{"formula": "zirconium indium carbide (Zr5In2C3)", "sg": "R-3m", "xc": "PET-OMAD-S (machine-learned potential)", "V/N [Å³ per atom]": 17}
{"formula": "cadmium mercury magnesium selenide (CdHg3MgSe5)", "sg": "Imm2", "case": "pressurized to 3 GPa", "xc": "PET-OMAD-S (machine-learned potential)", "V/N [Å³ per atom]": 27}
{"formula": "Mg3Hg3Se4Te2", "sg": "P3m1", "case": "pressurized to 2 GPa", "xc": "WC", "V/N [Å³ per atom]": 29}
{"formula": "HfZrPtS3Se3", "sg": "Cm", "xc": "PET-OMAD-S+D3(BJ) (machine-learned potential)", "V/N [Å³ per atom]": 20}
{"formula": "K4LiCuAsSb", "sg": "Cm", "xc": "HSE06", "V/N [Å³ per atom]": 32}
{"formula": "Cu2HgSiS2Se2", "sg": "Fmm2", "xc": "PET-OMat-S+D3(BJ) (machine-learned potential)", "V/N [Å³ per atom]": 20}
{"formula": "AuGe4BiSb4", "sg": "P2", "case": "at 3 GPa", "xc": "HSE06", "V/N [Å³ per atom]": 24}
{"formula": "rock-salt InN", "sg": "Fm-3m", "observed": "InN (P63mc): volume = 15.39 Å³/atom (diffraction)", "xc": "PBEsol", "V/N [Å³ per atom]": 13}
{"formula": "Cr-Mn-Ni compound CrMn3Ni2", "sg": "Amm2", "case": "+0.8% biaxial strain parallel to (001)", "xc": "PET-OMAD-S (machine-learned potential)", "V/N [Å³ per atom]": 10}
{"formula": "Co-Ni-Cu compound Co4NiCu3", "sg": "R-3m", "xc": "PBEsol", "V/N [Å³ per atom]": 11}
{"formula": "scandium yttrium gallium arsenide (Sc2Y2GaAs5)", "sg": "R-3m", "xc": "PET-OMAD-S (machine-learned potential)", "V/N [Å³ per atom]": 21}
{"formula": "mercury lead telluride (Hg3PbTe4)", "sg": "Pm-3m", "xc": "TM", "V/N [Å³ per atom]": 29}